Simulation summary

In experiments on TiO2 (I41/amd), the volume is 11.36 Å³/atom (diffraction). With r2SCAN0, we obtain for anatase TiO2 (I41/amd) a volume per atom of 11.2 Å3/atom.
With r2SCAN+rVV10, we obtain for C15 LaRu2 (Fd-3m) a magnetic moment per atom of 0.10 μ_B/atom.
Experiment gives Ge (Fd-3m) a volume of 22.63 Å³/atom (298 K, diffraction). Calculations on diamond-cubic Ge (Fd-3m) with r2SCAN+D4 yield a volume per atom of 22.6 Å3/atom.
In the lab, TlS (I4/mcm) shows a = 7.77, c = 6.79 Å (TlSe type, polycrystal, X-ray diffraction). With HSE06, we obtain for tetragonal TlS (I4/mcm) a unit cell dimension a of 7.936 Å and a length of lattice vector c of 6.892 Å.
Measurements on CrB2 (P6/mmm) find a C33 of 343.3 GPa (single crystal, 300 K, rectangular parallelepiped resonance), a C44 of 143.1 GPa (single crystal, 300 K, rectangular parallelepiped resonance) and a C66 of 233.2 GPa (single crystal, 300 K, rectangular parallelepiped resonance). With LAK, we obtain for AlB2-type chromium diboride an elastic stiffness constant C33 of 408 GPa, an elastic stiffness constant C44 of 176 GPa and an elastic stiffness constant C66 of 268 GPa.
In experiments on SmTe (Fm-3m), a = 6.594 Å (cubic). Calculations on rock-salt SmTe (Fm-3m) (4f electrons in the valence) with revPBE yield a unit cell dimension a of 6.583 Å.
In the lab, DyNiSb (F-43m) shows a = 6.308 Å (diffraction). Calculations on half-Heusler DyNiSb with rVV10 yield a unit cell dimension a of 6.400 Å.
Measurements on C3 Fe7 (Pnma) find a = 4.537, b = 6.892, c = 11.913 Å (diffraction, on the paper's own axes). With LDA, we obtain for C3 Fe7 (Pnma) a unit cell dimension a of 4.393 Å, a cell parameter along the b axis of 6.653 Å and a length of lattice vector c of 11.385 Å.